Calculated properties

Crystal & Symmetry & Case & Functional & Remark & Result & measured \\
\hline
LiNbO3-type manganese(II) titanate & - & at p = 2.5 GPa & MACE-MPA-0 (machine-learned potential) & - & volume per atom 11 A^3/atom & MnTiO3 (R-3) at ambient pressure: volume 10.89 Å³/atom (diffraction) \\
orthorhombic BaPbZr$_{2}$O$_{6}$ & Pmm2 & - & rVV10 & doubtful & harmonic average of the effective mass of holes over crystal directions 1.671 mₑ & - \\
trigonal CoNi$_{2}$Si$_{6}$ & P$\bar{3}$m1 & shear strain of +2.25% between the [1$\bar{1}$00] and [0001] directions & rVV10 & - & D(E) averaged from about 0.2 eV below to about 0.2 eV above E$_{F}$ 0.218 states/eV per atom & - \\
orthorhombic NaInSnO$_{4}$ & Pmc2$_{1}$ & - & DFT (PBE) & - & computed VBM–CBM gap 1.5 eV & - \\
monoclinic SnWO$_{5}$ & Cc & at p = 2 GPa & HSE06@PBE & - & computed minimum direct energy gap 3.480 eV & - \\
Mg2CdZnO4 & P3m1 & P3m1 order with 10% unlike pairs & r2SCAN meta-GGA & - & formation energy -2.1 eV/atom & - \\
monoclinic indium(II) sulfide & C2/m & biaxially strained by +2% in the (010) plane & LDA (VWN) & - & computed minimum direct energy gap 1.072 eV & unstrained InS (β, orthorhombic): smallest direct gap 2.58 eV \\
tetragonal hafnium dioxide & - & biaxially strained by -1.2% in the (001) plane & DFT (PBEsol) & - & lowest q = 0 optical phonon frequency ν$_{opt}$ (minus sign if imaginary) 110.2 cm⁻¹; mean clamped-ion dielectric constant 5.128 & unstrained HfO2 (phase not stated): electronic permittivity 4 (from refractive index squared) \\
orthorhombic ordered Sn$_{0.75}$Ge$_{0.25}$O$_{2}$ & Cmmm & uniaxial strain ε = -3% along [001] & WC & - & conduction-band effective mass 0.18 mₑ & - \\
monoclinic HfSi$_{2}$N$_{4}$ & Pm & uniaxial strain ε = -2% along [010] & DFT-LDA & - & unit-cell parameter a 7.721 angstrom; unit-cell parameter b 2.983 angstrom; c 7.790 angstrom; D$_{calc}$ 5.892 g/cc; mean nearest-neighbour (NN) spacing 1.776 angstrom; shortest Si–neighbor distance in the first coordination shell 1.698 angstrom & - \\
monoclinic VMo$_{3}$S$_{6}$Se$_{2}$ & Pm & - & vdW-DF-cx & doubtful: it includes the strain energy of another functional's geometry & formation energy -1.0 eV/atom & - \\
rhombohedral Mg$_{4}$Zn$_{3}$O$_{7}$ & R3m & biaxially strained by -0.5% in the (0001) plane & PET-OMat-S+D3(BJ) (machine-learned potential) & - & strain-induced change in total energy 0.564 meV atom⁻¹; average in-plane normal stress (+ tensile, − compressive) -1.846 GPa & - \\
zinc-blende CdTe & F-43m & -2% biaxial strain in the (001) plane & SevenNet-0 (machine-learned potential) & - & volume per atom 36 A^3/atom & unstrained CdTe (F-43m): volume 34.01 Å³/atom (diffraction) \\
LuS2 & P4/nmm & - & LDA+U & - & D(E) averaged from about 0.2 eV below to about 0.2 eV above E$_{F}$ 0.142 states/eV per atom & - \\
MoVS$_{4}$ & - & ultrathin sheet, uniaxially strained in-plane by +2%, normal to a shortest lattice vector & r2SCAN meta-GGA & - & D(E) averaged from about 0.2 eV below to about 0.2 eV above E$_{F}$ 0.450 states/eV per atom; strain-induced change in total energy 3.893 meV atom⁻¹; uniaxial stress as force per unit width (positive for tension) 2.165 N/m & - \\
hexagonal barium titanium oxide & - & - & HSE06 hybrid DFT & - & computed minimum direct energy gap 3.310 eV & BaTiO3 (tetragonal, P4mm): smallest direct gap 3.13 eV (single crystal, 298 K, from k^2 extrapolation, optical absorption edge) \\
Zn2SeTe & R3m & +1.5% biaxial strain in the (0001) plane, other dimensions held & DFT (PBEsol) & - & computed minimum direct energy gap 0.477 eV & unstrained ZnSe0.5Te0.5 (alloy, F-43m): band gap 2.3 eV \\
δ-titanium mononitride & - & - & DFT (PBE) & - & C44 166.9 GPa; ν$_{VRH}$ 0.223; longitudinal acoustic velocity (polycrystalline average) 9.956 km s⁻¹; polycrystalline transverse sound velocity 5.947 km s⁻¹; θ$_{D}$ from elastic constants 922.8 K & C44 170 GPa (cubic), Poisson's ratio 0.19 (cubic), longitudinal speed of sound 9.4 km/s (Brillouin scattering), transverse speed of sound 5.72 km/s (Brillouin scattering), Debye temperature 650 K \\
cubic NbMo & Pm$\bar{3}$m & - & MACE-MPA-0 (machine-learned potential) & - & K$_{0}$ 254 GPa & - \\
monoclinic Ga$_{2}$AlSb$_{3}$ & Pm & uniaxial strain ε = +2% along [001] & HSE06@PBE & - & computed VBM–CBM gap 0.8 eV & - \\
GeSi5 & Pmma & - & DFT (PBEsol) & - & harmonic average of the effective mass of holes over crystal directions 0.198 mₑ & - \\
orthorhombic ScNbSi$_{2}$ & Pmn2$_{1}$ & biaxially strained by -2.4% in the (010) plane & PET-MAD-S 1.6 (machine-learned potential) & without LO-TO splitting & ω$_{max}$(Γ) 456 cm⁻¹ & - \\
Fe3CoPdNi & Amm2 & +0.75% uniaxial strain along [001] & MACE-MPA-0 (machine-learned potential) & - & strain-induced change in total energy 0.163 meV atom⁻¹; uniaxial normal stress (compression negative) 0.566 GPa & - \\
tetragonal ordered CdS$_{0.8}$Se$_{0.2}$ & I$\bar{4}$m2 & - & HSE06 hybrid DFT & - & computed minimum direct energy gap 1.999 eV & - \\
TiTaMo4 & P2/m & - & PET-OMAD-S (machine-learned potential) & - & volume per atom 16 A^3/atom & - \\
tungsten telluride & - & ultrathin sheet, in-plane strain: +0.5%, biaxial & DFT (PBE) & - & strain-induced change in total energy 0.707 meV atom⁻¹; mean in-plane 2D stress (positive = tensile) 0.623 N/m & - \\
tetragonal PbSiGe$_{2}$ & P$\bar{4}$m2 & uniaxial strain ε = +2.4% along [100] & DFT-LDA & - & volume per atom 25 A^3/atom & - \\
Ta2O5 & Pmm2 & +1% biaxial strain in the (001) plane & PET-OMat-S (machine-learned potential) & - & volume per atom 13 A^3/atom & unstrained Ta2O5 (Pmmm): volume 12.73 Å³/atom (diffraction) \\
trigonal potassium fluorogermanate & P$\bar{3}$m1 & uniaxially strained by +1.5% along [0001], zero transverse strain & r2SCAN meta-GGA & doubtful & harmonic average of the effective mass of holes over crystal directions 6.699 mₑ & - \\
zincblende boron monoarsenide & - & (001) in-plane biaxial strain of -2.4%, no out-of-plane cell relaxation & DFT (PBEsol) & without LO-TO splitting & ω$_{max}$(Γ) 730 cm⁻¹ & unstrained BAs (zinc blende, F-43m): highest zone-centre phonon 698 cm⁻¹ (single crystal, 294 K, Raman spectroscopy) \\
tetragonal ordered Hf$_{0.4}$Zr$_{0.2}$Ti$_{0.4}$N & I4/mmm & biaxially strained by +0.75% in the (001) plane & PET-OMat-S (machine-learned potential) & - & volume per atom 11 A^3/atom & - \\
tetragonal Fe$_{2}$ZrSi$_{2}$ & I4/mmm & - & DFT (PBEsol) & - & unit-cell parameter a 3.808 angstrom; c 9.260 angstrom; D$_{calc}$ 6.408 g/cc; mean nearest-neighbour (NN) spacing 2.359 angstrom & - \\